MgZr3N4 in I4/mmm | MACE-MPA-0 (machine-learned potential) | formation energy: -1.6 eV/atom
Si3 Sn4 in R3m | PET-OMat-S (machine-learned potential) | min. optical phonon freq. at Γ (imag. as negative): 22.27 cm⁻¹
ScHfIrCo in F-43m | MACE-MPA-0 (machine-learned potential) | formation energy: -0.7 eV/atom
ordered BeS₀.₂Te₀.₈ in Imm2 | PET-OMat-S+D3(BJ) (machine-learned potential) | mean atomic volume: 20 A^3/atom
Pd2 Ti1 in I4/mmm, pressurized to 15 GPa | PBEsol | average DOS within approximately ±0.2 eV of the Fermi level: 0.641 states/eV per atom | mean Fermi speed: 3.523 10⁵ m/s
EuCuAs in I41md | r2SCAN | theoretical VBM–CBM gap: 0.0 eV [experiment: EuCuAs (hexagonal BeZrSi-type, P63/mmc): band gap 0 eV (metallic, no gap)]
As1 Au3 Bi1 Na2 Rb1 in R3m | r2SCAN | mean atomic volume: 26 A^3/atom
Rh1 Ta1 in P2₁/m | PBEsol | mean atomic volume: 16 A^3/atom
B4 Mg1 Mn2 W1 in Pmmm | r2SCAN | average DOS within approximately ±0.2 eV of the Fermi level: 0.455 states/eV per atom | Voigt–Reuss–Hill shear modulus: 143.3 GPa | Young's modulus E in the Hill approximation: 346.9 GPa | aggregate shear-wave velocity VS: 4.285 km s⁻¹ | Debye temperature derived from elastic moduli: 663.2 K
Co4 Cu1 In5 in P4/mmm | PBEsol | mean atomic volume: 15 A^3/atom
Nb5Ir4Pd in P4/mmm | revTPSS | average DOS within approximately ±0.2 eV of the Fermi level: 0.816 states/eV per atom
Co1 Cu1 Ir1 W1 in F4̄3m | MGGAC (remark: doubtful) | net spin moment: 0.3 μB per atom
Ag1 Cu3 S2 in R3̄m | PET-OMAD-S (machine-learned potential) | mean atomic volume: 15 A^3/atom
C2 Hg1 N2 Se2 in P2₁/c, -2% axial strain in the [010] direction | r2SCAN+D4 | theoretical VBM–CBM gap: 2.4 eV
cristobalite-type germanium oxide in P4₁2₁2 | GLLB-SC | theoretical VBM–CBM gap: 6.6 eV [experiment: GeO2 (rutile, P42/mnm): band gap 4.68 eV]
hexagonal palladium silicide, +1% equibiaxial strain in (101̄0) | HSE06 | theoretical VBM–CBM gap: 0.0 eV [experiment: unstrained Pd2Si (P-62m): band gap 0 eV (a metal, no gap)]
4H-SiC in P63mc, started as P63mc | PET-MAD-S 1.6+D3(BJ) (machine-learned potential) | formation energy: -0.4 eV/atom [experiment: formation enthalpy -0.345 eV/atom (4H)]
L12 PtNi₃ in Pm3̄m, moments aligned ferromagnetically | HSE06 | net spin moment: 0.7 μB per atom [experiment: PtNi3 (Cu3Au type, Pm-3m): saturation moment per atom 0.415 μB (0 K, ordered state)]
S2 Se6 Sn3 Ta1 in P3m1 | HSE06 (remark: doubtful: it includes the strain energy of another functional's geometry) | formation energy: -0.5 eV/atom
ordered WTe₁.₇₅S₀.₂₅ in Pm, +1.5% equibiaxial strain in (001) | HSE06+D3(BJ) | theoretical VBM–CBM gap: 0.0 eV
ordered FeIn₀.₂Al₀.₈ in P4/mmm | SevenNet-l3i5 (machine-learned potential) (remark: without LO-TO splitting) | highest optical phonon frequency at Γ: 338 cm⁻¹
AgCu3Se2 in C2/m | PBEsol | average DOS within approximately ±0.4 eV of the Fermi level: 0.142 states/eV per atom
Co2 Mo1 Ru1 in I4/mmm | PBEsol | mean atomic volume: 12 A^3/atom
MgHg4Se2Te3 in C2/m | r2SCAN (remark: doubtful: it includes the strain energy of another functional's geometry) | formation energy: -0.3 eV/atom